Calculated properties

HSE06 hybrid DFT gives B substituting for N in CN in Pnnm (1 in 16) a calculated largest energy gap near the Fermi level of 2.566 eV and a calculated occupied-unoccupied gap of 2.566 eV.
HSE06 hybrid DFT predicts that oxygen-site carbon (next to 2 V) in hafnium pyrovanadate in Pa-3 (on 1 of 28 sublattice sites) has a calculated largest energy gap near the Fermi level of 2.660 eV, a calculated occupied-unoccupied gap of 2.660 eV and a net spin magnetic moment per cell of 2 Bohr magnetons.
r2SCAN0 predicts that nitrogen-site phosphorus in RbVN2 (rubidium vanadium nitride) in Fd-3m (on 1 of 16 sublattice sites) has a calculated largest energy gap near the Fermi level of 1.672 eV and a calculated occupied-unoccupied gap of 1.672 eV.
In experiments on undoped TiS2 (C6, P-3m1), the optical gap is 0.7 eV (298 K, Ti1+xS2, x near 0). HSE06+D3(BJ) gives sulfur-site selenium in 1T-titanium(IV) sulfide (on 1 of 18 sublattice sites) a calculated largest energy gap near the Fermi level of 0.368 eV and a calculated occupied-unoccupied gap of 0.368 eV.
As measured, ZnTe (F-43m) has a band gap of 2.26 eV (298 K). GW (G0W0@r2SCAN) predicts that zinc telluride has a calculated largest energy gap near the Fermi level of 2.370 eV and a calculated occupied-unoccupied gap of 2.370 eV.
HSE06 hybrid DFT predicts that a neutral Sb vacancy (site 1 of 3) in In2GaAl3Sb6 in P1 (36-atom cell) has a calculated largest energy gap near the Fermi level of 0.433 eV and a calculated occupied-unoccupied gap of 0.000 eV.
HSE06+D3(BJ) gives YbOBr in P4/nmm (remark: doubtful; 4f levels left out) a calculated largest energy gap near the Fermi level of 5.542 eV.
Measurements on undoped MgTiO3 (R-3) find a band gap of 3.7 eV (298 K). B1WC predicts that magnesium-site cadmium in lithium niobate-type magnesium metatitanate (on 1 of 8 sublattice sites) has a calculated largest energy gap near the Fermi level of 4.738 eV and a calculated occupied-unoccupied gap of 4.738 eV.
B1WC predicts that hafnium germanate in P4/nbm has a calculated largest energy gap near the Fermi level of 5.558 eV and a calculated occupied-unoccupied gap of 5.558 eV.
Experimentally, Ga2Te5 (I4/m) has a smallest direct gap of 1.36 eV (film, optical absorption corrected for scattering). sX-LDA predicts that Ga2Te5 in I4/m has a calculated largest energy gap near the Fermi level of 1.330 eV and a calculated occupied-unoccupied gap of 1.330 eV.
SOGGA11-X gives tellurium-site selenium (site 1 of 2) in MgCdTe2 (magnesium cadmium telluride) in Pmc21 (doped with 3.12% selenium) a calculated largest energy gap near the Fermi level of 3.943 eV and a calculated occupied-unoccupied gap of 3.943 eV.
When undoped InSe (P-6m2) is measured, the band gap is 1.31 eV (4 K, near-band-edge photoluminescence peak). HSE06+D3 predicts that indium-site yttrium (site 1 of 2) in ε-indium monoselenide (doped with 6.25% yttrium) has a calculated largest energy gap near the Fermi level of 0.915 eV and a calculated occupied-unoccupied gap of 0.915 eV.